MnFeCo (space group No. 107), -1% uniaxial strain along [100] by MEAM (force field) => energy relative to the unstrained structure 0.166 meV atom⁻¹, longitudinal stress in uniaxial tension (+) or compression (−) -0.444 GPa
Ti2NbAl5 (space group No. 25) by WC => DOS within ~0.2 eV of EF 0.501 states/eV per atom
AlTaO4 (space group No. 115) by DFT (PBE) => theoretical bandgap energy 3.06 eV
MgCu2-type CaAl2, at 1 GPa by vdW-DF-cx => atomic volume 20.7 Å³/atom [experiment: CaAl2 (Fd-3m) at ambient pressure: volume 21.49 Å³/atom (diffraction)]
CsSnI3 (space group No. 221), on the lattice of CsSnBr3 by DFT (PBEsol) => B0 40 GPa
Pt3CoGeSi3 (space group Pm) by DFT (r2SCAN) => atomic volume 14.5 Å³/atom
ZrGeO4 (space group No. 119), at 8 GPa by DFT (PBEsol) => CBM effective mass 0.60 m_e
Pt6GaAs (space group No. 123) by r2SCAN+rVV10 (remark: doubtful: it includes the strain energy of another functional's geometry) => formation energy from the elements -0.21 eV/atom
RbOH (space group Cmcm), +1.5% shear strain between [010] and [001] by HSE06@PBE => theoretical bandgap energy 4.90 eV
beta-FeB, -1.2% biaxial strain in the (100) plane by DFT (PBE) => DOS within ~0.2 eV of EF 0.760 states/eV per atom, spin polarization near the Fermi level -72.74 %, highest spin moment of any atom 1.233 Bohr magnetons, energy relative to the unstrained structure 3.142 meV atom⁻¹, average in-plane stress (tensile positive) -5.397 GPa [experiment: unstrained FeB (Pnma): ordered moment 1.1 μB (for Fe, 4 K, magnetisation)]
Zr4Co7Ge6 (space group No. 229) by PBE+rVV10L (remark: doubtful: it includes the strain energy of another functional's geometry) => formation energy from the elements -0.65 eV/atom
RuCoNi (space group No. 12), -1.5% uniaxial strain along [010] by DFT (PBEsol) => theoretical bandgap energy 0.00 eV
Sn2SSe, two-dimensional structure by PBE0@PBE => ionisation energy 4.73 eV
Pb2GaSbO6 (space group No. 123), -1% biaxial strain in the (100) plane by PET-OMAD-S (machine-learned potential) => energy relative to the unstrained structure 2.380 meV atom⁻¹, average in-plane stress (tensile positive) -3.105 GPa
ZrSnSe2Te2, two-dimensional structure, +2.4% uniaxial strain along a shortest lattice vector by DFT (PBE) => electron work function 5.31 eV
Al5P4As (space group No. 82), -3% biaxial strain in the (001) plane by HSE06@PBE => theoretical direct gap Eg,dir 2.308 eV
PbCl2, two-dimensional structure by DFT (PBEsol) => CBM effective mass 0.41 m_e
HgBr2, sheet by PW91 => theoretical bandgap energy 2.15 eV
PbSnO2 (space group No. 99), -1% uniaxial strain along [001] by PBE+D3(BJ) => softest optical mode frequency at q = 0 (negative if unstable) 97.72 cm-1
AlIn3P4 (space group No. 215), +2% uniaxial strain along [110], other dimensions held by PET-OMat-S (machine-learned potential) => energy relative to the unstrained structure 3.530 meV atom⁻¹, longitudinal stress in uniaxial tension (+) or compression (−) 2.245 GPa
Ni2GeSi (space group P21) by DFT (PBEsol) => lattice parameter a 4.586 angstrom, b-axis length 4.525 angstrom, unit-cell edge length c 4.599 angstrom, ρ_calc 7.592 g/cm³, mean NN distance 2.362 angstrom, β (conventional cell) 91.32 deg
fluorite HfO2 by DFT (PBE) => atomic volume 11.0 Å³/atom [experiment: volume 11.15 Å³/atom (diffraction)]
SnGeO2 (space group I4mm) by SCAN (remark: doubtful: it includes the strain energy of another functional's geometry) => formation energy from the elements -1.24 eV/atom
TiTa (space group No. 65), +1.2% uniaxial strain along [100] by DFT (PBE) => longest Ta–X distance (X = first-shell neighbor) 2.844 angstrom, average Poisson strain -0.501 %
GeSi3 (space group No. 156), -2.4% biaxial strain in the (0001) plane by DFT (PBE) => directional harmonic mean hole mass ⟨1/mh*⟩⁻¹ 0.213 m_e, energy relative to the unstrained structure 16.52 meV atom⁻¹, average in-plane stress (tensile positive) -5.415 GPa
Sn2GeMgO4, sheet by DFT (r2SCAN) => softest optical mode frequency at q = 0 (negative if unstable) -115.0 cm-1
WMo2VTe8 (space group No. 6), -0.5% biaxial strain in the (001) plane by DFT (PBE) => DOS within ~0.4 eV of EF 0.358 states/eV per atom
InGa2Sb3As2P4 (space group No. 1) by PET-MAD-S 1.6 (machine-learned potential) => softest optical mode frequency at q = 0 (negative if unstable) 55.30 cm-1
B8N7Sb (space group No. 42) by GLLB-SC => theoretical bandgap energy 1.89 eV
omega-Ti by DFT (PBEsol) => ρ_calc 4.825 g/cm³, mean NN distance 2.671 angstrom, lattice parameter a 4.515 angstrom, unit-cell edge length c 2.799 angstrom, shortest Ti–X distance (X any atom) 2.607 angstrom [experiment: a = 4.625, c = 2.813 Å (ω, hP2, metastable, decompressed); Ti (α, hcp, P63/mmc): density 4.507 g/cm³]
FeNi2 (space group No. 139) by DFT (PBE) => DOS within ~0.2 eV of EF 0.827 states/eV per atom, average electron speed at the Fermi level 3.656 10⁵ m/s, spin polarization near the Fermi level -59.64 %, highest spin moment of any atom 2.686 Bohr magnetons, E − E(Cmmm) 20.36 meV atom⁻¹
SiGe (space group No. 194) by DFT (r2SCAN) (remark: doubtful: it includes the strain energy of another functional's geometry) => E − E(R3) 445.7 meV atom⁻¹